Task: estimate the optB88-vdW result for LaFe3Pb2 [P6/mmm] (external pressure of 3 GPa).
Answer: net magnetization 1.0 μB/atom

Q: What does r2SCAN give for Rb3Mn2O4 [Cmcm]?
A: The net magnetization is 0.8 μB/atom.

Task: estimate the r2SCAN result for RePtSb [F-43m] (on the lattice of MnPtSb).
Answer: net magnetization 1.3 μB/atom

Q: What does LAK give for BaSrIrO4 [I4mm] (remark: doubtful)?
A: The net magnetization is 0.1 μB/atom.

Q: What does PBE give for cubic monostrontium ruthenate [Pm-3m] (external pressure of 6 GPa) (remark: not the ground state)?
A: The net magnetization is 0.4 μB/atom.
Experiment gives SrRuO3 (orthorhombic perovskite, Pnma) at ambient pressure a saturation moment per atom of 0.28 μB.

Q: What does PBEsol give for Li2FeNiO4 [I-4m2] (biaxially strained by +1.6% in the (110) plane, cell otherwise fixed)?
A: The net magnetization is 0.5 μB/atom.

Q: What does PBE give for K4CrPtF12 [R-3m]?
A: The net magnetization is 0.1 μB/atom.

Task: estimate the PBE result for Fe7Co [C2/m] (+3% strain along [001], no Poisson relaxation).
Answer: net magnetization 2.4 μB/atom

Task: estimate the PBE result for TiCuSb [P6_3/mmc] (in the unit cell of TiCuBi) (remark: doubtful).
Answer: net magnetization 0.0 μB/atom

Task: estimate the PBEsol result for Tl2OsBr6 [Fm-3m].
Answer: net magnetization 0.2 μB/atom

Task: estimate the PBE+U result for Na4CuNiF8 [I4/mcm].
Answer: net magnetization 0.2 μB/atom

Q: What does PBEsol give for Co6TiSiGe5 [P6mm] (-0.75% uniaxial strain along [0001])?
A: The net magnetization is 0.0 μB/atom.

Q: What does PBEsol give for cubic perovskite calcium ruthenium trioxide?
A: The net magnetization is 0.3 μB/atom.

Task: estimate the PBE result for CrFeCo4Ge2 [R-3m].
Answer: net magnetization 1.2 μB/atom

Task: estimate the PBEsol result for FePtB2 [Imma].
Answer: net magnetization 0.2 μB/atom

Task: estimate the r2SCAN result for PbTi2ZrO6 [P4/mmm].
Answer: net magnetization 0.2 μB/atom

Q: What does LDA give for CaCu3Ti4O12 [Im-3] (+1.5% biaxial strain in the (111) plane)?
A: The net magnetization is 0.0 μB/atom.

Task: estimate the r2SCAN result for K2VTa6O18 [C2/m].
Answer: net magnetization 0.0 μB/atom

Q: What does PBE+U give for AgTlVO4 [Pnma]?
A: The net magnetization is 0.0 μB/atom.

Task: estimate the PBE result for EuSn3 [P4/mmm].
Answer: net magnetization 0.0 μB/atom

Task: estimate the PBEsol result for FeNi2O3 [P-3m1] (biaxially strained by +1.6% in the (10-10) plane, cell otherwise fixed) (remark: not the ground state).
Answer: net magnetization 1.2 μB/atom

Q: What does PBEsol give for Sr2ZrRuO6 [I4/m] (+2% biaxial strain in the (001) plane)?
A: The net magnetization is 0.2 μB/atom.

Task: estimate the PBE+U result for AgAlV3O8 [Cm].
Answer: net magnetization 0.2 μB/atom

Q: What does PW91 give for D022 VPt3 [I4/mmm] (remark: not the ground state)?
A: The net magnetization is 0.2 μB/atom.
In the lab, it shows a saturation moment per atom of 0.025 μB (4.2 K, high-field magnetization to 150 kOe).